Crystal & Space group & Case & experimental value & Theory & Remark & Result \\
\hline
rock-salt CdS & - & In_Cd defect, substituted fraction x = 1/16 & - & LDA & - & lattice parameter a 5.347 Å; mean distance between the dopant and its 6 nearest neighbours 2.644 Å; lattice volume change on a per-atom basis 0.392 % \\
SnGeSi & P3m1 & Al substituting for Ge (next to 3 Ge and 1 Sn), 1 in 8 & - & PBEsol & - & lattice parameter a 4.168 Å; lattice parameter c 10.23 Å; mean distance between the dopant and its 4 nearest neighbours 2.544 Å; lattice volume change on a per-atom basis 0.088 % \\
trigonal SnGe4Si & P3m1, no. 156 & As_Ge defect (site 7 of 8), substituted fraction x = 1/24 & - & PBE & - & lattice parameter a 4.167 Å; lattice parameter c 20.31 Å; mean distance between the dopant and its 4 nearest neighbours 2.567 Å; lattice volume change on a per-atom basis 0.946 % \\
hexagonal ordered W0.5Mo0.5SeTe & P-6m2, no. 187 & Sb_Se defect, 25% Sb-doped & - & rev-vdW-DF2 & - & lattice parameter a 3.423 Å; lattice parameter c 13.70 Å; mean distance between the dopant and its 3 nearest neighbours 2.859 Å; lattice volume change on a per-atom basis 1.396 % \\
rhombohedral GaAlO3 & R32, no. 155 & Zn_Al defect, substituted fraction x = 1/8 & - & PBEsol & - & lattice parameter a 4.910 Å; lattice parameter c 13.28 Å; mean distance between the dopant and its 6 nearest neighbours 2.048 Å; lattice volume change on a per-atom basis 1.203 % \\
tetragonal Fe2Co3 & I4/mmm, no. 139 & - & - & PBE & - & lattice parameter a 2.834 Å; lattice parameter c 14.15 Å; theoretical density 8.428 g/cm3; mean nearest-neighbor separation 2.432 Å; shortest interatomic distance 2.424 Å \\
rhombohedral AlBN2 & R3m, no. 160 & - & - & PBE & - & lattice parameter a 2.866 Å; lattice parameter c 14.06 Å; theoretical density 3.276 g/cm3; mean nearest-neighbor separation 1.650 Å; shortest interatomic distance 1.524 Å \\
Al2NP & Cm & Si substituting for P, under -2.25% of biaxial strain in the (10-10) plane (on the ordered crystal's own axes), 12.5% Si & - & PBE & - & lattice parameter a 6.180 Å; cell length b 3.411 Å; lattice parameter c 5.664 Å; mean distance between the dopant and its 4 nearest neighbours 2.329 Å; lattice volume change on a per-atom basis 0.672 % \\
monoclinic In2Al2N3As & Pm, no. 6 & - & - & PBEsol & - & lattice parameter a 5.615 Å; cell length b 3.528 Å; lattice parameter c 6.196 Å \\
tetragonal Pb2Mg3As2O2 & I4/mmm, no. 139 & - & - & PBEsol & - & lattice parameter a 4.189 Å; lattice parameter c 18.72 Å \\
monoclinic Ti5C2N3 & C2/m, no. 12 & P_C defect, substituted fraction x = 1/6 & - & r2SCAN & - & lattice parameter a 10.12 Å; cell length b 3.050 Å; lattice parameter c 7.490 Å; mean distance between the dopant and its 6 nearest neighbours 2.308 Å; lattice volume change on a per-atom basis 3.537 % \\
trigonal MoSSe & P-3m1, no. 164 & As_Se defect, substituted fraction x = 1/8 & - & PBE+D3(BJ) & - & lattice parameter a 3.222 Å; lattice parameter c 12.22 Å; mean distance between the dopant and its 3 nearest neighbours 2.553 Å; lattice volume change on a per-atom basis -0.937 % \\
tetragonal LaAl6 & P4/nbm, no. 125 & Ba_La defect, substituted fraction x = 1/4 & - & r2SCAN & - & lattice parameter a 6.032 Å; lattice parameter c 8.060 Å; mean distance between the dopant and its 12 nearest neighbours 3.316 Å; lattice volume change on a per-atom basis 2.111 % \\
orthorhombic ScHf2Nb & Pmm2, no. 25 & - & - & PBE & - & lattice parameter a 3.118 Å; cell length b 4.989 Å; lattice parameter c 5.544 Å \\
CuZn2GaS4 & I-42m & Al substituting for Ga, 1 in 4 & - & PBEsol & - & lattice parameter a 5.321 Å; lattice parameter c 10.59 Å; mean distance between the dopant and its 4 nearest neighbours 2.269 Å; lattice volume change on a per-atom basis -0.079 % \\
FeAsS & P21/c & - & a = 5.761, b = 5.684, c = 5.767 Å (single crystal, 298 K, single-crystal X-ray diffraction, on the paper's own axes), density = 6.1 g/cm³ (arsenopyrite, 298 K) & PBEsol & - & lattice parameter a 5.672 Å; cell length b 5.605 Å; lattice parameter c 5.696 Å; theoretical density 6.449 g/cm3; mean nearest-neighbor separation 2.231 Å; interaxial angle β in the conventional cell 112.1 ° \\
cubic EuOs4Sb12 & Im-3, no. 204 & - & a = 9.319 Å (X-ray diffraction) & PBE & - & lattice parameter a 9.433 Å \\
tetragonal Sr2RuSnO6 & I4/m, no. 87 & - & - & PBE & not the ground state & lattice parameter a 5.676 Å; lattice parameter c 8.195 Å; theoretical density 6.176 g/cm3; mean nearest-neighbor separation 2.133 Å; average distance from Sr to its 8 nearest neighbors 2.705 Å \\
rutile-type IrO2 & - & Fe_Ir defect, substituted fraction x = 1/8 & - & PBEsol & - & lattice parameter a 4.463 Å; lattice parameter c 3.127 Å; mean distance between the dopant and its 6 nearest neighbours 1.911 Å; lattice volume change on a per-atom basis -2.162 % \\
MnGa2S4 & - & Fe_Mn defect in a sheet, substituted fraction x = 1/4 & - & PBE & - & lattice parameter a 3.713 Å; thickness between the outermost atoms 9.185 Å; mean distance between the dopant and its 4 nearest neighbours 2.286 Å; per-atom area change ΔA/A0 -1.031 % \\
Ge3Si5 & P1 & Al substituting for Ge (site 1 of 3), 1 in 12 & - & PBE & - & lattice parameter a 3.954 Å; cell length b 6.836 Å; lattice parameter c 6.822 Å; mean distance between the dopant and its 4 nearest neighbours 2.451 Å; lattice volume change on a per-atom basis 0.371 % \\
MnP-type NiSi & Pnma & - & a = 5.186, b = 3.331 Å (orthorhombic Pnma, Pnma setting, powder XRD, on the paper's own axes), density = 5.92 g/cm³ (orthorhombic, theoretical density) & LDA & - & lattice parameter a 5.050 Å; cell length b 3.353 Å; lattice parameter c 5.472 Å; theoretical density 6.220 g/cm3; mean nearest-neighbor separation 2.247 Å; shortest interatomic distance 2.247 Å \\
tetragonal NiAl4 & I4/m, no. 87 & - & - & PBEsol & - & lattice parameter a 6.109 Å; lattice parameter c 3.841 Å; theoretical density 3.861 g/cm3; mean nearest-neighbor separation 2.672 Å; shortest interatomic distance 2.662 Å \\
TlGaSSe & P3m1 & Sb substituting for Se (next to 3 Ga), 1 in 8 & - & PBE+D3(BJ) & - & lattice parameter a 3.918 Å; lattice parameter c 15.66 Å; mean distance between the dopant and its 3 nearest neighbours 2.610 Å; lattice volume change on a per-atom basis 0.385 % \\
rhombohedral TiNbCN & R3m, no. 160 & Cl_C defect, 7.69% Cl-doped & - & r2SCAN & - & lattice parameter a 3.108 Å; lattice parameter c 15.30 Å; mean distance between the dopant and its 6 nearest neighbours 2.480 Å; lattice volume change on a per-atom basis 2.217 % \\
Mn3Si & Fm-3m & - & a = 5.728 Å (DO3, powder, X-ray diffraction), density = 6.6 g/cm³ (cubic) & PBEsol & doubtful & lattice parameter a 5.566 Å; theoretical density 7.431 g/cm3; mean nearest-neighbor separation 2.410 Å; average distance from Si to its 8 nearest neighbors 2.410 Å \\
CaZrO3 & P3m1 & under +2% of biaxial strain in the (0001) plane (on the ordered crystal's own axes) & - & LDA & - & lattice parameter a 3.596 Å; lattice parameter c 5.451 Å \\
monoclinic ordered W0.5Mo0.5SSe & Pm, no. 6 & Sb_Mo defect (site 2 of 2), substituted fraction x = 1/4 & - & PBE+D3(BJ) & - & lattice parameter a 5.688 Å; cell length b 3.289 Å; lattice parameter c 12.36 Å; mean distance between the dopant and its 6 nearest neighbours 2.611 Å; lattice volume change on a per-atom basis 3.691 % \\
hexagonal TaV2N3 & P-6m2, no. 187 & O_N defect (next to 6 V), 8.33% O-doped & - & LDA & - & lattice parameter a 2.786 Å; lattice parameter c 8.077 Å; mean distance between the dopant and its 6 nearest neighbours 2.081 Å; lattice volume change on a per-atom basis 0.170 % \\
ε-MoO3 & - & - & a = 3.954, b = 3.687, c = 7.095 Å (on the paper's own axes) & r2SCAN+rVV10 & - & lattice parameter a 3.906 Å; cell length b 3.677 Å; lattice parameter c 7.078 Å; interaxial angle β in the conventional cell 103.5 ° \\
C15 SrPt2 & - & - & a = 7.742 Å (Cu2Mg type (C15), X-ray diffraction) & PBE & - & lattice parameter a 7.880 Å \\
hexagonal ordered GaTe0.5Se0.5 & P63mc, no. 186 & Zn_Ga defect (next to 1 Ga and 3 Te), substituted fraction x = 1/16 & - & PBE+D3(BJ) & - & lattice parameter a 3.938 Å; lattice parameter c 16.18 Å; mean distance between the dopant and its 4 nearest neighbours 2.556 Å; lattice volume change on a per-atom basis -1.392 % \\